Simulation summary

PBE0@PBE gives an ultrathin sheet of PdTa2N3Br3 (space group No. 8) (1-layer-thick film) a calculated smallest direct gap of 2.646 eV. As measured, SiC (F-43m) has a smallest direct gap of 6.0 eV (3C, 298 K). PBE predicts that 3C-SiC (space group No. 216) has a calculated smallest direct gap of 4.522 eV. PBE predicts that Ge2Si(100) surface (space group No. 31) (6.0 Å film with H-terminated surfaces) has a calculated smallest direct gap of 1.521 eV. HSE06@PBE gives an ultrathin sheet of ZrSSe (space group No. 156) (1-layer-thick film) a calculated smallest direct gap of 2.313 eV. In the lab, bulk AgInSe2 (chalcopyrite, I-42d) shows a band gap of 1.2 eV (298 K). LDA gives chalcopyrite AgInSe2(110) surface (6.6 Å thick film) a calculated smallest direct gap of 1.262 eV. HSE06 predicts that the (11-20) surface of MgScAlO4 (space group R3m) (6.5 Å film) has a calculated smallest direct gap of 5.139 eV. In the lab, bulk Sb2SeTe2 (R-3m) shows a band gap of 0.34 eV (296 K, optical transmission). HSE06 predicts that an ultrathin sheet of tetradymite-type Sb2SeTe2 (space group No. 166) (2 layers thick) has a calculated smallest direct gap of 0.659 eV. In experiments on bulk YNbO4 (C2/c), the band gap is 4.4 eV (transmittance). HSE06@PBE predicts that the (010) surface of fergusonite YNbO4 (space group C2/c) (10.9 Å film) has a calculated smallest direct gap of 5.489 eV. PBEsol gives Al2NP(11-20) surface (space group No. 156) (3.5 Å thick film) a calculated smallest direct gap of 2.681 eV. In the lab, Cd2ZnSe3 (alloy, P63mc) shows a band gap of 1.99 eV (295 K, photoluminescence). HSE06@PBE gives Cd2ZnSe3 (space group No. 119) a calculated smallest direct gap of 1.452 eV. r2SCAN gives Cd2HgSTe2(010) surface (space group No. 44) (8.9 Å thick film) a calculated smallest direct gap of 1.015 eV. PBEsol predicts that the (11-20) surface of ZnSnN2 (space group R3m) (5.1 Å film) has a calculated smallest direct gap of 0.339 eV.